First-principles data

With GGA-PBEsol, we obtain for a neutral Mg-on-Cd antisite in MgAg2Cd (Fm-3m) (32-atom cell) a mean outward shift of the defect site's first shell of neighbours of -0.033 Å and a largest shift of a host atom of 0.033 Å.
With PET-OMAD-S (machine-learned potential), we obtain for Nb$_{4}$As$_{3}$P (No. 8) a volume of 17 Å³ per atom.
Calculations on AlIn$_{3}$As$_{4}$ (No. 215) with r²SCAN (remark: doubtful: it includes the strain energy of another functional's geometry) yield an energy of mixing from InAs and AlAs in the F-43m structure of 9.119 meV/atom.
With PBE+D3(BJ), we obtain for a 2D form of SbOBr (No. 129) (1 layer thick) a mean distance to the nearest neighbour of 2.547 Å, a height between the outermost atoms of 5.632 Å and a lattice constant a of 3.798 Å.
With GGA-PBEsol, we obtain for W$_{2}$GeSi (No. 187) a density of states within about 0.2 eV of the Fermi level of 0.324 states/eV per atom and a mean Fermi velocity of 4.693 10⁵ m/s.
With r²SCAN, we obtain for the (11-20) surface of Si2CGe (R3m) (10.1 Å film) a density of states within about 0.2 eV of the Fermi level of 0.251 states/eV per atom.
With GGA-PBEsol, we obtain for the (11-20) surface of LaYO3 (P3m1) (3.8 Å film) an ionization potential of 4.4 eV.
When GaSe (P63mc) is measured, the band gap is 2.3 eV (film, 3 layers, 77 K, scanning tunnelling spectroscopy). With r²SCAN, we obtain for δ-GaSe (P63mc) a theoretical widest gap near the Fermi level of 1.295 eV and a theoretical gap between filled and empty levels of 1.295 eV.
Calculations on a 2D form of SnCuO$_{2}$ (No. 99) (thickness of 2 layers) with DFT-LDA (remark: doubtful) yield a work function of 5.3 eV.
With r²SCAN, we obtain for neutral sulfur on the selenium site (S$_{Se}$) (site 1 of 2) in Zn$_{2}$SeS (No. 156) (cell size N$_{atoms}$ = 32) a mean outward shift of the defect site's first shell of neighbours of -0.079 Å and a largest shift of a host atom of 0.092 Å.
Calculations on BaSrHfTiO6 (Pmmm) with GGA-PBEsol yield a mean electron mass of 0.61 electron masses.
With r²SCAN, we obtain for carbon at the aluminum position (C$_{Al}$) in Re$_{3}$Al (No. 63) (1 out of 6) a substitution energy of 2.9 eV.
With EAM (force field), we obtain for Pt2NiCu9 (P4/mmm) a shear modulus (Hill average) of 56.56 GPa, a Young's modulus (Hill average) of 150.9 GPa, an elastic constant C11 of 190.7 GPa, an elastic constant C12 of 133.6 GPa, an elastic constant C13 of 132.0 GPa and an elastic constant C33 of 190.1 GPa.
Experimentally, SrSi2 (I41/amd) has a volume of 22.63 Å³/atom (diffraction). Calculations on α-ThSi2-type SrSi$_{2}$ with SevenNet-0 (machine-learned potential) yield a volume of 23 Å³ per atom.
With r²SCAN, we obtain for a neutral hydrogen interstitial (H$_{i}$) in Cu$_{3}$Sn (No. 194) (cell size N$_{atoms}$ = 24) a density of states within about 0.4 eV of the Fermi level of 0.250 states/eV per atom.
Calculations on Bi$_{5}$SbAs$_{6}$ (No. 8) with GGA-PBE yield a volume of 29 Å³ per atom.
Calculations on the (11$\bar{2}$0) MgZn$_{2}$Te$_{3}$ surface (No. 156) (6.7 Å slab) with r2SCAN+rVV10 yield an electron affinity of 3.5 eV.
With GGA-PBE, we obtain for Cd$_{3}$HgSe$_{3}$S (No. 6) an energy of mixing from Cd3HgSe4 and Cd3HgS4 in the Pm structure of 0.247 meV/atom.
With GGA-PBEsol, we obtain for CsRbSnCl$_{6}$ (No. 216) a mean electron mass of 0.52 electron masses.
Calculations on the (110) zinc-blende SiGe surface (5.9 Å layer with hydrogen surface passivation) with PBE0@PBE yield an ionization potential of 5.4 eV.
Calculations on a neutral Hf-on-Zr antisite (site 2 of 2) in HfZr3O8 (I-42m) (24-atom cell, from the pure elements) with GGA-PBE (remark: doubtful: it includes the strain energy of another functional's geometry) yield a defect formation energy of -0.3 eV.
Experimentally, SrTiO3 (I4/mcm) has a band gap of 3.2 eV (single crystal, 4.2 K, spectroscopic ellipsometry). With MS2, we obtain for tetragonal SrTiO3 (I4/mcm) a theoretical widest gap near the Fermi level of 2.361 eV and a theoretical gap between filled and empty levels of 2.361 eV.
Measurements on NbOI2 (C2) find an optical gap of 1.74 eV (nanostructure, 100 nm, optical absorption). Calculations on a 2D form of NbOI$_{2}$ (No. 5) (thickness of 3 layers) with HSE06@PBE yield a theoretical band gap of 1.7 eV.
Calculations on neutral aluminum on the indium site (Al$_{In}$) (site 1 of 2) in In$_{2}$AlN$_{3}$ (No. 156) (cell size N$_{atoms}$ = 24) with GGA-PBE yield a theoretical widest gap near the Fermi level of 0.551 eV and a theoretical gap between filled and empty levels of 0.551 eV.
With GGA-PBE, we obtain for a neutral vacant nitrogen site (Va$_{N}$) in ZrTiN$_{2}$ (No. 166) (28-atom supercell, referenced to the pure elements) a defect formation energy of 2.7 eV.
Calculations on HfNbCrN$_{3}$ (No. 156) with GGA-PBE yield a bulk modulus of 228 GPa.
With r²SCAN, we obtain for a neutral vacant oxygen site (Va$_{O}$) (3-fold site) in HfTiZr$_{2}$O$_{8}$ (No. 121) (cell size N$_{atoms}$ = 24) a mean outward shift of the defect site's first shell of neighbours of -0.013 Å and a largest shift of a host atom of 0.209 Å.
With GGA-PBE, we obtain for Mg$_{2}$Ga$_{3}$AlO$_{8}$ (No. 8) a lattice constant a of 10.22 Å, a lattice constant b of 5.917 Å and a lattice constant c of 5.913 Å.
Calculations on Pd2Pt2Al3Ge (P1) with GGA-PBEsol yield a density of states within about 0.4 eV of the Fermi level of 0.230 states/eV per atom and an energy of mixing from Pd4Al3Ge and Pt4Al3Ge in the R3 structure of -16.89 meV/atom.
Calculations on SrTaO$_{3}$ (No. 166) with GGA-PBE yield a density of states within about 0.4 eV of the Fermi level of 0.224 states/eV per atom.
With GFN1-xTB (tight binding), we obtain for Si4Ge3Sn (P3m1) a volume of 24 Å³ per atom.
Calculations on YGa2ScN4 (P3m1) with PET-MAD-S 1.6 (machine-learned potential) yield a volume of 14 Å³ per atom.